Zr₃Ti₆C₂N [C2/m]; DFT-r2SCAN; theoretical electronic band gap 0.00 eV
Be₂Sn₂P₃As [C2]; DFT-HSE06; theoretical electronic band gap 1.47 eV
ScGa₄AlP₆ [P3m1]; AM05; theoretical electronic band gap 1.03 eV
Ag₈Al [I4/mmm], (110) in-plane biaxial strain of +1.5%; DFT-HSE06; theoretical electronic band gap 0.00 eV
1T-NbTe2 [P-3m1]; r2SCAN+SOC; theoretical electronic band gap 0.00 eV [expt.: NbTe2 (C2/m): band gap 0 eV (a metal, no gap)]
NiAgIn₄ [P4/mmm], pressure: 3 GPa; DFT-HSE06; theoretical electronic band gap 0.00 eV
CuGaSnTe4 [I-4], on the lattice of CuAlSnTe4; HLE17; theoretical electronic band gap 0.63 eV
Cr₂WNi₉ [P3̄m1]; DFT-PBEsol; theoretical electronic band gap 0.00 eV
CaGaP [P4/nmm]; r2SCAN+rVV10; theoretical electronic band gap 0.00 eV
TaTi₂AlB₈ [P6/mmm]; DFT-HSE06; theoretical electronic band gap 0.00 eV
O1-NiO2 [P-3m1], +1.6% uniaxial strain along [1-100]; r2SCAN+D3(BJ); theoretical electronic band gap 1.23 eV
InTaO₄ (indium tantalate) [Cmmm]; DD-RSH-CAM; theoretical electronic band gap 5.04 eV
Ag₂RuBr₆ [Fm3̄m]; DFT (LDA) (remark: not the ground state); theoretical electronic band gap 0.00 eV
Al3NPAs [Imm2], -1% uniaxial strain along [010]; WC; theoretical electronic band gap 0.29 eV
Mg₂BeTe₃ [Cc]; DFT-HSE06; theoretical electronic band gap 3.08 eV
BeCu₂GeTe₂Se₂ [C2]; GW (G0W0@r2SCAN); theoretical electronic band gap 0.59 eV